Computed values

V5P4Br4 (Cm) by GGA-PBE → a-axis lattice constant 12.02 Å, b-axis lattice constant 6.754 Å, lattice constant c 8.433 Å, density 4.730 g cm⁻³, mean nearest-neighbour distance 2.396 Å, conventional unit cell angle β 134.3 °
CaNi2Si (P63/mmc) by GGA-PBEsol → a-axis lattice constant 3.949 Å, lattice constant c 9.750 Å, density 4.681 g cm⁻³, mean nearest-neighbour distance 2.443 Å [measured: a = 4.004, c = 9.886 Å]
PbNi3SnS2 (R-3m), +1.2% equibiaxial strain in (0001) by GGA-PBE → a-axis lattice constant 5.591 Å, lattice constant c 13.75 Å, density 7.576 g cm⁻³, mean nearest-neighbour distance 2.366 Å, shortest Sn nearest-neighbour distance 2.796 Å, maximum first-shell Sn–neighbour separation r_max 2.796 Å
InBN2 (Cm), uniaxially strained by +1% along [010] by r2SCAN meta-GGA → a-axis lattice constant 12.96 Å, b-axis lattice constant 2.805 Å, lattice constant c 5.306 Å, density 5.585 g cm⁻³, mean nearest-neighbour distance 1.652 Å, shortest N nearest-neighbour distance 1.469 Å
VHI (P63/mmc) by GGA-PBE → a-axis lattice constant 4.800 Å, lattice constant c 7.143 Å, density 4.168 g cm⁻³, mean nearest-neighbour distance 2.114 Å, shortest H nearest-neighbour distance 1.786 Å, maximum first-shell H–neighbour separation r_max 1.786 Å
Ag5CuSn2 (Pm), uniaxially strained by -0.5% along [001] by DFT-LDA → a-axis lattice constant 4.998 Å, b-axis lattice constant 4.634 Å, lattice constant c 5.836 Å, density 10.32 g cm⁻³, mean nearest-neighbour distance 2.817 Å, shortest Cu nearest-neighbour distance 2.805 Å
Y6Ni16Si7 (Fm-3m) by GGA-PBE → a-axis lattice constant 11.75 Å
NbSSe (R3m) by r²SCAN+D3(BJ) (remark: doubtful) → a-axis lattice constant 3.395 Å, lattice constant c 18.75 Å
FeSi-type PtAl, under 3 GPa pressure by r2SCAN meta-GGA → a-axis lattice constant 4.855 Å, density 12.89 g cm⁻³, mean nearest-neighbour distance 2.593 Å, shortest Pt nearest-neighbour distance 2.593 Å, maximum first-shell Pt–neighbour separation r_max 2.612 Å, relative change in volume ΔV/V_0 -1.401 % [measured: PtAl (P213) at ambient pressure: density 12.8 g/cm³ (X-ray); PtAl (cubic chiral B20 (FeSi type), P213) at ambient pressure: a = 4.864 Å (300 K, powder XRD)]
rock-salt GeS (Fm-3m) by rev-vdW-DF2 → a-axis lattice constant 5.411 Å, density 4.390 g cm⁻³, mean nearest-neighbour distance 2.705 Å, minimum nearest-neighbour distance for Ge 2.705 Å [measured: GeS (amorphous): density 3.31 g/cm³]
BaSrHfSnO6 (P42/mmc), -4.5% equibiaxial strain in (001) by GGA-PBEsol → a-axis lattice constant 5.542 Å, lattice constant c 8.482 Å, density 7.879 g cm⁻³, mean nearest-neighbour distance 2.152 Å, shortest Hf nearest-neighbour distance 1.965 Å, maximum first-shell Hf–neighbour separation r_max 2.121 Å
Pb2SnTi3O9 (P4/mmm), under 2 GPa pressure by GGA-PBE → a-axis lattice constant 3.947 Å, lattice constant c 11.84 Å, density 7.390 g cm⁻³, mean nearest-neighbour distance 2.134 Å, shortest Sn nearest-neighbour distance 2.774 Å, maximum first-shell Sn–neighbour separation r_max 2.791 Å
chalcopyrite BeGeP2, uniaxially strained by +3% along [001] by GGA-PBEsol → a-axis lattice constant 5.135 Å, lattice constant c 10.70 Å, density 3.379 g cm⁻³, mean nearest-neighbour distance 2.216 Å, shortest Ge nearest-neighbour distance 2.344 Å, maximum first-shell Ge–neighbour separation r_max 2.344 Å
sibirskite (CaHBO3) by GGA-PBE → a-axis lattice constant 3.595 Å, b-axis lattice constant 9.598 Å, lattice constant c 8.197 Å, density 2.524 g cm⁻³, mean nearest-neighbour distance 1.419 Å, conventional unit cell angle β 111.7 ° [measured: a = 3.567 Å (X-ray diffraction, on the paper's own axes)]
Dy4Ni2InGe4 (C2/m) by GGA-PBE → a-axis lattice constant 15.52 Å, b-axis lattice constant 4.244 Å, lattice constant c 7.047 Å, conventional unit cell angle β 108.7 °
WMn (Cmmm) by GGA-PBEsol → a-axis lattice constant 3.099 Å, b-axis lattice constant 4.281 Å, lattice constant c 4.053 Å, density 14.75 g cm⁻³, mean nearest-neighbour distance 2.551 Å, minimum nearest-neighbour distance for W 2.551 Å